Calculated properties

Crystal  Space group  System  Method  Remark  Result  lab value
rhombohedral Al₇P₂As₅  R3m  neutral Al-site vacancy (site 4 of 7), 56-atom simulation cell  HSEsol  doubtful: the moment doesn't fit the electron count, so bands are partly filled on this k-mesh  computed largest spacing between adjacent energy levels near the Fermi level 0.745 eV; computed energy separation between the highest filled and lowest empty states 0.000 eV; total spin moment ms of the cell 1.5 Bohr magnetons; highest spin moment of any atom 0.337 Bohr magnetons  -
CuAu-ordered Ga₀.₅Al₀.₅As  P4̄m2  neutral As-site vacancy, 32-atom simulation cell  LDA  -  computed largest spacing between adjacent energy levels near the Fermi level 0.553 eV; computed energy separation between the highest filled and lowest empty states 0.000 eV  -
trigonal ordered Ge₁.₅Si₁.₅N₄  P31c  substitutional Sb on the Ge site, substituted fraction x = 1/6  PBEsol  -  computed largest spacing between adjacent energy levels near the Fermi level 1.430 eV; computed energy separation between the highest filled and lowest empty states 0.000 eV  -
rhombohedral Sn₃PtS₇Se  R3m  neutral S-site vacancy (site 3 of 3), 24-atom simulation cell  r2SCAN+rVV10  -  computed largest spacing between adjacent energy levels near the Fermi level 0.526 eV; computed energy separation between the highest filled and lowest empty states 0.526 eV  -
CuGaO2  Pna21  neutral Ga vacancy, 32-atom cell  HSE06  -  computed largest spacing between adjacent energy levels near the Fermi level 0.628 eV; computed energy separation between the highest filled and lowest empty states 0.628 eV; total spin moment ms of the cell 3 Bohr magnetons; highest spin moment of any atom 0.478 Bohr magnetons  undoped CuGaO2 (Pna21): band gap 1.47 eV (powder, diffuse reflectance absorption edge)
AlB7N8  Cm  -  PBE0  -  computed largest spacing between adjacent energy levels near the Fermi level 5.742 eV; computed energy separation between the highest filled and lowest empty states 5.742 eV  -
HfZrS4  C2/m  Bi substituting for Zr, 25% Bi  HSE06  doubtful: the moment doesn't fit the electron count, so bands are partly filled on this k-mesh  computed largest spacing between adjacent energy levels near the Fermi level 1.141 eV; computed energy separation between the highest filled and lowest empty states 0.000 eV; total spin moment ms of the cell 0.500 Bohr magnetons; highest spin moment of any atom 0.058 Bohr magnetons  -
hexagonal ordered W₀.₅Mo₀.₅SSe  P6̄m2  substitutional Sb on the Mo site, substituted fraction x = 1/4  HSE03  -  computed largest spacing between adjacent energy levels near the Fermi level 0.220 eV; computed energy separation between the highest filled and lowest empty states 0.000 eV  W0.5Mo0.5SSe (alloy, P63/mmc): optical gap 1.74 eV (nanostructure, UV-Vis absorbance)
orthorhombic Cs₄PCl  Pmc2₁  -  PBE0  -  computed largest spacing between adjacent energy levels near the Fermi level 1.229 eV; computed energy separation between the highest filled and lowest empty states 1.229 eV  -
Sc7InN8  C2/m  C substituting for N (site 1 of 3), 12.5% C  r2SCAN+D3(BJ)-ATM  -  computed largest spacing between adjacent energy levels near the Fermi level 0.466 eV; computed energy separation between the highest filled and lowest empty states 0.000 eV  -
triclinic ordered Na₀.₅Li₀.₅AuIBr₂  P1  substitutional Se on the I site (next to 2 Au and 1 Li), with 16.7% selenium  r2SCAN  -  computed largest spacing between adjacent energy levels near the Fermi level 1.381 eV; computed energy separation between the highest filled and lowest empty states 0.000 eV  -
orthorhombic AlGa₂As₃  Imm2  -  RPBE  -  computed largest spacing between adjacent energy levels near the Fermi level 0.813 eV; computed energy separation between the highest filled and lowest empty states 0.813 eV  -
MgCdSSe  P3m1  Ag substituting for Cd, 1 in 9  PBEsol  doubtful: the moment doesn't fit the electron count, so bands are partly filled on this k-mesh  computed largest spacing between adjacent energy levels near the Fermi level 1.458 eV; computed energy separation between the highest filled and lowest empty states 0.000 eV  -
LaYO3  P-3m1  Sr substituting for La, 1 in 6  HSEsol  -  computed largest spacing between adjacent energy levels near the Fermi level 4.787 eV; computed energy separation between the highest filled and lowest empty states 0.000 eV; total spin moment ms of the cell 1 Bohr magnetons; highest spin moment of any atom 0.192 Bohr magnetons  -
tetragonal Li₂CN₂  I4/mmm  substitutional P on the N site, substituted fraction x = 1/18  HSE06@PBE  -  computed largest spacing between adjacent energy levels near the Fermi level 4.031 eV; computed energy separation between the highest filled and lowest empty states 4.031 eV  -
Sn3Ge2SiN8  Pm  S substituting for N (site 1 of 8), 6.25% S  PBE+D3  doubtful: the cell isn't fully relaxed  computed largest spacing between adjacent energy levels near the Fermi level 0.257 eV; computed energy separation between the highest filled and lowest empty states 0.000 eV  -
orthorhombic ordered Zn₀.₇₅Cd₀.₂₅As₂  C222  -  mBJ  -  computed largest spacing between adjacent energy levels near the Fermi level 1.047 eV; computed energy separation between the highest filled and lowest empty states 1.047 eV  -
hexagonal WSSe  P6̄m2  neutral interstitial Se, 24-atom simulation cell  GFN1-xTB (tight binding)  doubtful: the cells may differ in a second way, such as a distortion that only some of them made, so their differences needn't come from the stated change  computed largest spacing between adjacent energy levels near the Fermi level 0.493 eV; computed energy separation between the highest filled and lowest empty states 0.493 eV  WSSe (P3m1): optical gap 1.84 eV (film, 1 layer, photoluminescence band centre)
Ca2Be4As3P  P1  neutral P vacancy, 50-atom cell  PBE  -  computed largest spacing between adjacent energy levels near the Fermi level 0.963 eV; computed energy separation between the highest filled and lowest empty states 0.000 eV  -
NaI  Fm-3m  neutral I interstitial, 32-atom cell  PBEsol  -  computed largest spacing between adjacent energy levels near the Fermi level 2.030 eV; computed energy separation between the highest filled and lowest empty states 0.359 eV  undoped NaI (Fm-3m): band gap 5.8 eV
ordered Sb₂S₁.₅Te₁.₅  -  neutral Sb-site vacancy (next to 4 S and 2 Te) in a sheet, 20-atom simulation cell  PBE  -  computed largest spacing between adjacent energy levels near the Fermi level 0.533 eV; computed energy separation between the highest filled and lowest empty states 0.000 eV  -
MoS₂  -  neutral Mo-site vacancy in a sheet, +1.2% in-plane biaxial strain, 36-atom supercell  LDA  -  computed largest spacing between adjacent energy levels near the Fermi level 0.623 eV; computed energy separation between the highest filled and lowest empty states 0.099 eV  -
trigonal ScGaAlN₃  P3m1  -  LDA  -  computed largest spacing between adjacent energy levels near the Fermi level 2.634 eV; computed energy separation between the highest filled and lowest empty states 2.634 eV  -
tetragonal K₂TaSbO₆  P4/mmm  substitutional N on the O site (next to 1 Sb and 1 Ta), with 8.33% nitrogen  HSE06  doubtful  computed largest spacing between adjacent energy levels near the Fermi level 0.952 eV  -
tetragonal ordered KTa₀.₅Nb₀.₅O₃  P4/mmm  -  PBEsol  -  computed largest spacing between adjacent energy levels near the Fermi level 1.584 eV; computed energy separation between the highest filled and lowest empty states 1.584 eV  KTa0.5Nb0.5O3 (alloy): band gap 3.6 eV
trigonal ordered ZnS₀.₅Se₀.₅  P3m1  -  PBEsol  -  computed largest spacing between adjacent energy levels near the Fermi level 1.400 eV; computed energy separation between the highest filled and lowest empty states 1.400 eV  -
tetragonal ordered In₀.₅Al₀.₅Sb  I4̄2d  neutral In-on-Sb antisite defect, 32-atom simulation cell  PBEsol  -  computed largest spacing between adjacent energy levels near the Fermi level 0.201 eV; computed energy separation between the highest filled and lowest empty states 0.000 eV  -
trigonal GaAl₂As₃  P3m1  substitutional Si on the Ga site, with 11.1% silicon  PBEsol  -  computed largest spacing between adjacent energy levels near the Fermi level 0.845 eV; computed energy separation between the highest filled and lowest empty states 0.000 eV  -
monoclinic ordered ZnS₀.₇₅Se₀.₂₅  Pm  -  PW91  -  computed largest spacing between adjacent energy levels near the Fermi level 1.841 eV; computed energy separation between the highest filled and lowest empty states 1.841 eV  -
InGaSSe  P-6m2  neutral S vacancy, 32-atom cell  HSE06  doubtful  computed largest spacing between adjacent energy levels near the Fermi level 0.641 eV  -
rhombohedral ordered In₀.₂Ga₀.₄Al₀.₄As  R3m  substitutional Ge on the As site (next to 4 Al), with 6.67% germanium  MS2  -  computed largest spacing between adjacent energy levels near the Fermi level 0.658 eV; computed energy separation between the highest filled and lowest empty states 0.000 eV  -
orthorhombic CaMg₃H₈  Immm  neutral H-site vacancy (next to 1 Ca, 1 H and 2 Mg), 24-atom simulation cell  HSEsol  -  computed largest spacing between adjacent energy levels near the Fermi level 2.322 eV; computed energy separation between the highest filled and lowest empty states 0.692 eV; total spin moment ms of the cell 1 Bohr magnetons; highest spin moment of any atom 0.139 Bohr magnetons  -